{"formula": "bixbyite lanthanum(III) oxide", "case": "+1.6% equibiaxial strain in (111)", "xc": "GGA-PBEsol", "static dielectric constant": 18, "measured": "La2O3 (Ia-3): static permittivity = 17 (film, electrical measurement)"}
{"formula": "α-ZrNCl", "sg": "Pmmn", "xc": "PBE+D3(BJ)", "static dielectric constant": 18}